First-principles data

With mBJ, we obtain for SrPtO₃ in Imma, no. 74 ((100)-plane biaxial strain: +2%, cell clamped out of plane) a calculated smallest direct gap of 0.728 eV.
With TASK, we obtain for Ba3Zr2PbO9 in P-3m1 (-1.5% biaxial strain in the (0001) plane) a calculated smallest direct gap of 4.191 eV.
With HSE12s+SOC, we obtain for Au₅BiF₈ in C2/m, no. 12 a calculated smallest direct gap of 1.659 eV.
With r2SCAN meta-GGA, we obtain for Cd₂MgS₂Se in Imm2, no. 44 a calculated smallest direct gap of 2.069 eV.
Calculations on ordered In₀.₂Al₀.₈Sb in I4̄m2, no. 119 ((001) in-plane biaxial strain of -2.4%) with HSE03 yield a calculated smallest direct gap of 1.582 eV.
With r2SCAN+D3(BJ), we obtain for TiAs₂O₆Cl₂ in P3̄, no. 147 a calculated smallest direct gap of 3.629 eV.
With r2SCAN+rVV10, we obtain for Sr₂Sb₂O₂S₃ in C2/m, no. 12 a calculated smallest direct gap of 1.408 eV. In the lab, Sr2Sb2O2S3 (P21/c) shows a band gap of 2.44 eV (powder, diffuse reflectance).
Calculations on Sn₂Pb₃Se₂Te₃ in R3m, no. 160 (uniaxially strained by -0.8% along [11̄00]) with optB88-vdW yield a calculated smallest direct gap of 0.325 eV.
Calculations on Cs₃NaS in Pm3̄m, no. 221 (in the Cs₃NaSe lattice) with mBJ yield a calculated smallest direct gap of 0.853 eV.
With DFT (PBEsol), we obtain for ScBiO₃ in Cc, no. 9 ((100) in-plane biaxial strain of +3%) a calculated smallest direct gap of 2.932 eV.
Calculations on Sr₆SnS₈ in Fm3̄m, no. 225 (in the Ca₆SnS₈ lattice) with RS-DDH yield a calculated smallest direct gap of 2.450 eV.
With HSE06 hybrid DFT, we obtain for delafossite copper aluminum oxide in R3̄m, no. 166 a calculated smallest direct gap of 3.998 eV.
With HSE06 hybrid DFT, we obtain for AgLaO₂ in P6₃/mmc, no. 194 a calculated smallest direct gap of 3.240 eV.
Calculations on ZnN₆ in P2₁/c, no. 14 (uniaxially strained by -1.5% along [010]) with r2SCAN+D3(BJ)-ATM yield a calculated smallest direct gap of 4.289 eV.
With HSE06 hybrid DFT, we obtain for GeBi₂Te₄ in R3̄m, no. 166 a calculated smallest direct gap of 1.057 eV. In experiments on GeBi2Te4 (R-3m), the band gap is 0.18 eV.
Calculations on ordered In₀.₅Ga₀.₅P₀.₅As₀.₅ in P3m1, no. 156 ((101̄0) in-plane biaxial strain of +0.8%) with r2SCANh yield a calculated smallest direct gap of 0.838 eV.
Calculations on CaSc₂TiO₆ in R3̄, no. 148 with MS1 yield a calculated smallest direct gap of 4.122 eV.
Calculations on alarsite (aluminum arsenate) ((0001) in-plane biaxial strain of +1.5%) with HSE06 hybrid DFT yield a calculated smallest direct gap of 6.321 eV.
Calculations on iodyl fluoride in Cc, no. 9 ((010) in-plane biaxial strain of +2%) with HSE06+D3(BJ) (remark: doubtful: it relaxed to a cell whose proportions differ from the given one's by over 8%) yield a calculated smallest direct gap of 4.412 eV, an energy relative to the unstrained cell of 1.521 meV/atom and a mean in-plane stress, positive in tension of 0.708 GPa.
With SCAN, we obtain for Ca₂Al₂Se₅ in P3̄m1, no. 164 a calculated smallest direct gap of 1.310 eV.
With GW (G0W0@HSE06), we obtain for ordered CdIn₀.₅Al₁.₅O₄ in R3̄m, no. 166 (in the Zn₂InAl₃O₈ lattice) a calculated smallest direct gap of 5.091 eV.
With r2SCAN meta-GGA, we obtain for KAu₃S₂ in P3̄m1, no. 164 a calculated smallest direct gap of 2.285 eV.
Calculations on Ga2PAs in P3m1 (+1% biaxial strain in the (0001) plane) with HSE06 hybrid DFT yield a calculated smallest direct gap of 1.534 eV. Experiment gives GaP0.5As0.5 (alloy, F-43m) a smallest direct gap of 2.04 eV (polycrystal, 1e+17 carriers per cm³, 300 K, electroreflectance).
With DFT (PBEsol), we obtain for monoclinic Ba₂BiTaO₆ ((100)-plane biaxial strain: +3%, cell clamped out of plane) a calculated smallest direct gap of 2.442 eV. When Ba2BiTaO6 (R-3) is measured, the band gap is 3.2 eV (film, 40 nm, optical absorption).
With GW (G0W0@r2SCAN), we obtain for zinc telluride in P6₃mc, no. 186 (P = 2 GPa) a calculated smallest direct gap of 2.630 eV. As measured, ZnTe (zincblende, F-43m) at ambient pressure has a band gap of 2.3 eV.
With B3LYP, we obtain for Ga₂AlB₂Sb₅ in Cm, no. 8 a calculated smallest direct gap of 1.209 eV.
With r2SCAN+D3(BJ), we obtain for zinc sulfide in P6₃mc, no. 186 a calculated smallest direct gap of 2.782 eV. Experimentally, ZnS (zinc blende, F-43m) has a band gap of 3.68 eV (direct, bulk).
With DSH, we obtain for HInSe₂ in R3m, no. 160 a calculated smallest direct gap of 2.683 eV.
With PBEsol+D3(BJ), we obtain for HgGaAlSeTe₃ in P1, no. 1 a calculated smallest direct gap of 1.055 eV.
Calculations on ordered Mg₀.₅Zn₀.₅O in Cmmm, no. 65 (P = 3 GPa) with DSH yield a calculated smallest direct gap of 5.347 eV. Measurements on Mg0.5Zn0.5O (alloy, P63mc) find a band gap of 4.5 eV (film).
With vdW-DF3-opt1, we obtain for HfSeH₂ in R3m, no. 160 a calculated smallest direct gap of 0.764 eV.
With HSE06 hybrid DFT, we obtain for Al₂S₂Se in I4₁md, no. 109 (in the Ga₂S₂Se lattice) a calculated smallest direct gap of 4.030 eV.